DFT results

Crystal	Symmetry	System	Method	Remark	Work function [eV]	experiment
LiAg	R-3m	(10-10) surface, 6.8 Å film	PBE+D3(BJ)	-	3.30	-
NbW<sub>2</sub>Mo<sub>2</sub>	Fmmm	(010)-oriented surface, film thickness 4.5 Å	PBE	-	4.44	-
YIrCoSi2	I-4m2	(100) surface, 6.0 Å film	PBE	-	4.27	-
HfTiC<sub>2</sub>	P4/mmm	(110)-oriented surface, film thickness 4.5 Å	PBEsol	-	3.51	-
In	R-3m	(10-10) surface, 9.3 Å film	WC	-	3.93	In (I4/mmm): work function = 4.12 eV
Ru<sub>2</sub>GeSi	P2<sub>1</sub>	(100)-oriented surface, film thickness 9.5 Å	PBE	-	4.68	-
Ti<sub>2</sub>CN	Cmmm	(010)-oriented surface, film thickness 10.6 Å	PBEsol	-	3.49	-
NaAgCo<sub>2</sub>O<sub>4</sub>	C2/m	(010)-oriented surface, film thickness 7.2 Å	PBE	-	3.70	-
LaFeSi	P4/nmm	(100)-oriented surface, film thickness 12.1 Å	revPBE	doubtful	3.04	LaFeSi (P4/nmm): work function = 3.2 eV (powder)
Ni (nickel)	-	(0001)-oriented film, slab thickness of about 8 Å	PBE	-	5.13	-
PtPdSi	P-62m	(10-10)-oriented surface, film thickness 5.6 Å	PBEsol	-	4.97	-
face-centered cubic cobalt metal	-	(111)-oriented surface, film thickness 12.2 Å	PBE	-	5.00	Co (fcc, Fm-3m): work function = 5 eV